DFT results

Fe6NiPt (Fm-3m) / DFT (r2SCAN) / cell volume per atom 12.4 Å3/atom
Mn2IrO6 (P21/c, no. 14) / r2SCAN+U / cell volume per atom 9.8 Å3/atom
CuMg3SbF5 (Amm2, no. 38) / r2SCAN+rVV10 / cell volume per atom 14.9 Å3/atom
Mg2HfRh3 (P-3m1, no. 164) / DFT (r2SCAN) / cell volume per atom 15.5 Å3/atom
Fe11Co2Rh3 (Pm-3m) / DFT (r2SCAN) / cell volume per atom 12.2 Å3/atom
FeIn2Si (P21, no. 4) / DFT (r2SCAN) / cell volume per atom 19.1 Å3/atom
PaPt3B2 (Cmmm, no. 65) / DFT (r2SCAN) / cell volume per atom 14.3 Å3/atom
FeScSe3 (Cmme, no. 67) / r2SCAN+rVV10 / cell volume per atom 23.3 Å3/atom
Zn4TiO5 (Pmn21, no. 31) / r2SCAN+U / cell volume per atom 11.5 Å3/atom
La2O3 (lanthana) (I-43d, no. 220) / DFT (r2SCAN) / cell volume per atom 15.9 Å3/atom [experiment: La2O3 (Ia-3): volume = 18.62 Å³/atom (diffraction)]
Be3Sb2P4 (P21/m, no. 11) / r2SCAN+rVV10 / cell volume per atom 19.4 Å3/atom
YMo2N5 (C2/c, no. 15) / r2SCAN+rVV10 / cell volume per atom 10.7 Å3/atom
Y3Ge (Cmcm, no. 63) / DFT (r2SCAN) / cell volume per atom 28.6 Å3/atom
MgZn3Al4O10 (Pmc21, no. 26), spin polarisation off / DFT (r2SCAN) / cell volume per atom 9.8 Å3/atom
Mg2HfAs (P4/nmm, no. 129) / r2SCAN+rVV10 / cell volume per atom 20.9 Å3/atom
YMn4C3 (Pm, no. 6) / DFT (r2SCAN) / cell volume per atom 12.0 Å3/atom